Simulation summary

Crystal & Symmetry & System & Theory & Remark & Result & lab value \\
\hline
chalcopyrite MgSiP₂ & - & Re on the Si site, sublattice concentration 1/8 & HSE06 hybrid DFT & - & calculated largest energy gap near the Fermi level 0.763 eV; calculated energy gap between occupied and unoccupied states 0.763 eV; net spin magnetization integrated over the cell 1 Bohr magnetons; maximum spin magnetic moment on a single atom 0.681 Bohr magnetons & undoped MgSiP2 (I-42d): band gap 2.2 eV \\
Sc₄In₂AlN₇ & Imm2 & - & SG4 & - & calculated largest energy gap near the Fermi level 1.171 eV; calculated energy gap between occupied and unoccupied states 1.171 eV & - \\
BaLa₂RuO₆ & R-3 & - & GGA-PBEsol & - & calculated largest energy gap near the Fermi level 1.415 eV; calculated energy gap between occupied and unoccupied states 0.161 eV & - \\
Ba2MgGe2O7 & P-421m & In substituting for Ge, 1 in 4 & r2SCAN+rVV10 & - & calculated largest energy gap near the Fermi level 3.522 eV; calculated energy gap between occupied and unoccupied states 0.079 eV & - \\
CaGe2O5 & P-1 & Pt substituting for Ca, 1 in 4 & DD-PBE0+SOC & - & calculated largest energy gap near the Fermi level 3.420 eV; calculated energy gap between occupied and unoccupied states 3.420 eV & - \\
wolframite-type ZnWO₄ & - & - & DFT-LDA & - & calculated largest energy gap near the Fermi level 2.797 eV; calculated energy gap between occupied and unoccupied states 2.797 eV & - \\
KLiMnCl₆ & P312 & neutral interstitial O atom, supercell size: 27 atoms & r2SCAN meta-GGA & - & calculated largest energy gap near the Fermi level 0.807 eV; calculated energy gap between occupied and unoccupied states 0.000 eV & - \\
Hf2S3Se & P3m1 & Bi substituting for Hf (site 4 of 4), 1 in 12 & HSE06+D3(BJ) & - & calculated largest energy gap near the Fermi level 1.073 eV; calculated energy gap between occupied and unoccupied states 0.000 eV & - \\
Cd₅Hg₃Te₈ & Cm & Zn on the Hg site (site 1 of 3), sublattice concentration 1/6 & r2SCAN meta-GGA & - & calculated largest energy gap near the Fermi level 0.463 eV; calculated energy gap between occupied and unoccupied states 0.463 eV & - \\
In₄As₃Sb & I-42m & - & PBE0 & - & calculated largest energy gap near the Fermi level 0.731 eV; calculated energy gap between occupied and unoccupied states 0.731 eV & - \\
Sr₂CrNbO₆ & C2/m & - & r2SCANh & not the ground state & calculated largest energy gap near the Fermi level 2.829 eV; calculated energy gap between occupied and unoccupied states 2.829 eV; maximum spin magnetic moment on a single atom 2.531 Bohr magnetons & Sr2CrNbO6 (Fm-3m): band gap 2.36 eV (diffuse reflectance) \\
Cd4Zn2Se5Te & Cm & neutral Cd interstitial, 36-atom cell & r2SCAN meta-GGA & - & calculated largest energy gap near the Fermi level 0.387 eV; calculated energy gap between occupied and unoccupied states 0.000 eV & - \\